Q: What does DFT (r2SCAN) give for TiVNb<sub>2</sub>N<sub>2</sub> (Imm2, no. 44) (constrained to the TiVMo<sub>2</sub>N<sub>2</sub> lattice)?
A: The avg. NN distance r<sub>NN</sub> is 2.034 Å and the mean distance d<sub>avg</sub> of the 3 nearest atoms from the Nb site is 2.087 Å.

Q: What does DFT (PBEsol) give for marcasite FeS<sub>2</sub> (Pnnm, no. 58) (pressure: 2 GPa)?
A: The modulus of rigidity (Hill average) is 142.3 GPa, the E<sub>VRH</sub> is 339.1 GPa, the polycrystalline Poisson's ratio ν (Hill average) is 0.191, the longitudinal sound velocity v<sub>l</sub> (polycrystalline) is 8.499 km s⁻¹ and the polycrystalline transverse sound velocity is 5.252 km s⁻¹.
Experiment gives FeS2 (Pa-3) at ambient pressure a shear modulus of 125.7 GPa (295 K, Voigt-Reuss-Hill average of measured elastic constants). Experiment gives FeS2 (pyrite, Pa-3) at ambient pressure a Young's modulus of 299.9 GPa, a Poisson's ratio of 0.15 (isotropic polycrystalline average), a longitudinal speed of sound of 8.1 km/s (isotropic polycrystalline average) and a transverse speed of sound of 5030 m/s.

Task: estimate the hybrid DFT (HSE06) result for V<sub>2</sub>H (I4<sub>1</sub>/amd, no. 141).
Answer: DOS within ~0.4 eV of E<sub>F</sub> 0.530 states/eV per atom

Task: estimate the DFT (r2SCAN) result for ScGa<sub>3</sub>O<sub>6</sub> (P-6m2, no. 187).
Answer: m<sub>e</sub>* 0.27 m_e

Task: estimate the PET-OMat-S (machine-learned potential) result for TiNiP (P6<sub>3</sub>/mmc, no. 194).
Answer: softest optical mode frequency at q = 0 (negative if unstable) 132.9 1/cm

Q: What does SevenNet-0 (machine-learned potential) give for CaSnSeO6 (P312)?
A: The mean atomic volume is 13 Å³/atom.

Task: estimate the DFT (PBEsol) result for TiO<sub>2</sub> (C2/m, no. 12).
Answer: ε<sub>s</sub> 55
Experimentally, TiO2 (phase not stated) has a static permittivity of 90 (ceramic, 293 K).

Q: What does rMS-RPBEl give for Mg<sub>2</sub>Zn<sub>3</sub>S<sub>4</sub>Se (Imm2, no. 44) (remark: doubtful: it includes the strain energy of another functional's geometry)?
A: The formation energy per atom is -0.9 eV/atom.

Q: What does DFT (LDA) give for ZrS2 (P63mc) (-1.5% biaxial strain in the (0001) plane)?
A: The strain energy per atom is 5.330 meV atom⁻¹ and the mean biaxial stress (tension positive) is -2.756 GPa.

Task: estimate the SCAN+rVV10 result for YAgSe<sub>2</sub> (P-42<sub>1</sub>m, no. 113).
Answer: directional harmonic mean hole mass ⟨1/m<sub>h</sub>*⟩⁻¹ 0.534 m_e

Q: What does DFT (PBEsol) give for Rb<sub>3</sub>I<sub>2</sub>Cl (Cmcm, no. 63)?
A: The directional harmonic mean hole mass ⟨1/m<sub>h</sub>*⟩⁻¹ is 1.277 m_e, the modulus of rigidity (Hill average) is 5.44 GPa, the E<sub>VRH</sub> is 14.08 GPa, the highest phonon frequency at q = 0 for the cell used in the calculation is 102.8 1/cm, the mixing energy relative to RbI and RbCl in the P63/mmc structure is 18.81 meV atom⁻¹ and the polycrystalline Poisson's ratio ν (Hill average) is 0.295.

Q: What does HISS+SOC give for Sc<sub>2</sub>TaNbGe<sub>2</sub> (P-4m2, no. 115)?
A: The mean atomic volume is 19 Å³/atom.

Task: estimate the B3LYP result for Pb<sub>3</sub>CdSnTe<sub>5</sub> (R3m, no. 160) (remark: doubtful: it relaxed to a cell whose proportions differ from the given one's by over 8%).
Answer: mean atomic volume 38 Å³/atom

Task: estimate the MACE-MPA-0 (machine-learned potential) result for FeNi<sub>7</sub> (Fm-3m, no. 225).
Answer: bulk modulus B<sub>0</sub> 207 GPa

Task: estimate the DFT (PBEsol) result for Sr<sub>2</sub>AgGa (Fm-3m, no. 225).
Answer: formation energy per atom -0.3 eV/atom

Q: What does SOGGA give for FeSi-type RuGe (-1% [001] uniaxial strain)?
A: The softest optical mode frequency at q = 0 (negative if unstable) is 119.9 1/cm.

Q: What does mBEEF give for BeHg<sub>3</sub>TeS<sub>3</sub> (R3m, no. 160) (-2.4% [1-100] uniaxial strain)?
A: The strain energy per atom is 2.283 meV atom⁻¹ and the uniaxial tensile stress (negative in compression) is -1.098 GPa.

Q: What does hybrid DFT (HSE06) give for SrLaAu<sub>2</sub>P<sub>2</sub> (P-3m1, no. 164)?
A: The formation energy per atom is -1.0 eV/atom.

Task: estimate the hybrid DFT (HSE06) result for CaNi3ZnAl (P2/m) (-1.5% uniaxial strain along [100], other dimensions held).
Answer: DOS within ~0.2 eV of E<sub>F</sub> 0.380 states/eV per atom

Q: What does DFT (r2SCAN) give for AuCu4In (P3m1)?
A: The mean atomic volume is 15 Å³/atom.

Task: estimate the hybrid DFT (HSE06) result for CrCu<sub>2</sub>ScN (P4/mmm, no. 123) (remark: doubtful: a reported test of magnetic order or of stability may not show what is said of it).
Answer: net magnetic moment μ 0.6 μB per atom

Task: estimate the DFT (r2SCAN) result for YPd<sub>6</sub>Zn (P4/mmm, no. 123).
Answer: mean atomic volume 16 Å³/atom

Task: estimate the Stillinger-Weber (force field) result for HgZnSTe (I2<sub>1</sub>2<sub>1</sub>2<sub>1</sub>, no. 24) (-0.75% [001] uniaxial strain).
Answer: mean atomic volume 26 Å³/atom

Q: What does hybrid DFT (HSE06) give for RuPtCuAl3 (I4/mmm)?
A: The bulk modulus B<sub>0</sub> is 181 GPa.